DFT results

hexagonal indium sulfide InS (P63/mmc, No. 194), two-dimensional crystal, 4 layers by optB86b-vdW => calculated smallest direct gap 1.062 eV; vs expt.: bulk InS (orthorhombic, Pnnm): smallest direct gap 2.58 eV (single crystal, 10 K, optical absorption)
BiSb3Te6 (Pm), sheet, 1 layer by r²SCAN+D4 => calculated smallest direct gap 1.068 eV; vs expt.: bulk BiSb3Te6 (alloy, R-3m): band gap 0.17 eV (FTIR absorption edge)
chalcopyrite MgSiN2, (110) face, 9.8 Å film by r2SCAN meta-GGA => calculated smallest direct gap 3.232 eV; vs expt.: MgSiN2 (Pna21): smallest direct gap 6.35 eV (film, optical transmittance)
BSb, thin film exposing the (110) face, about 8 Å thick, with P for the outermost Sb by DFT (PBEsol) (remark: doubtful: the gap is so narrow that the bands may be crossed or inverted) => calculated smallest direct gap 0.309 eV